First-principles data

## Ag2PbSnS2Se2 (C2)
DFT-PBEsol results
remark: doubtful
direction-averaged optical dielectric constant: 11.18
long-wavelength index of refraction (isotropic average): 3.343

## ZrNb2WP4 (Pmm2)
r2SCAN+SOC results
V/N: 16.2 Å3/atom

## Hf2NbAs (P4/mmm)
PET-OMat-S (machine-learned potential) results
isotropic shear modulus μ (Hill approximation): 62.39 GPa
VRH Young's modulus: 161.2 GPa
elastic modulus C11: 215.7 GPa
elastic modulus C12: 110.3 GPa
elastic modulus C13: 73.59 GPa
elastic modulus C33: 219.9 GPa

## C2HgN2 (I-42d)
optPBE-vdW results
V/N: 21.2 Å3/atom
measured: volume = 20.90 Å³/atom (diffraction)

## L12 MnNi3 (Pm-3m), +1.6% biaxial strain in the (001) plane
TM results
near-Fermi-level density of states (DOS, window half-width ≈ 0.2 eV): 0.746 states/eV per atom
average Fermi velocity: 3.279 10⁵ m/s
spin polarization around the Fermi energy: 5.98 %
largest atomic spin magnetic moment: 3.329 Bohr magnetons
strain energy per atom: 4.433 meV atom⁻¹
average in-plane stress (σ_xx + σ_yy)/2 (tensile > 0): 4.299 GPa
measured: unstrained MnNi3 (Pm-3m): ordered moment = 3.2 μB (for Mn, ordered alloy)

## As3PS6 (Pm)
DFT-r2SCAN results
hole effective mass (harmonic mean over directions): 0.559 m₀

## ZrTi2Pd3Zn6 (Imm2)
SevenNet-0 (machine-learned potential) results
V/N: 15.5 Å3/atom

## LaPdZnPb2 (I-4m2)
OFR2 results
formation energy: -0.41 eV per atom

## MgZn2P2 (P-3m1)
PBEsol+D3(BJ) results
V/N: 16.3 Å3/atom

## MnFeIrSn (Pmmm)
DFT-r2SCAN results
formation energy: -0.13 eV per atom

## ordered Mg0.5Cd0.5S0.5Se0.5 (Pmm2), at 1 GPa
DFT-PBEsol results
minimum optical phonon frequency ω_min at the Γ point (imaginary modes negative): 59.66 cm⁻¹
κ_l,avg (300 K): 7.394 W m-1 K-1
isotopically pure lattice thermal conductivity κ_pure at 300 K, averaged over x, y and z: 7.612 W m-1 K-1

## SrMg2InSn (I4mm)
DFT (LDA) results
formation energy: -0.45 eV per atom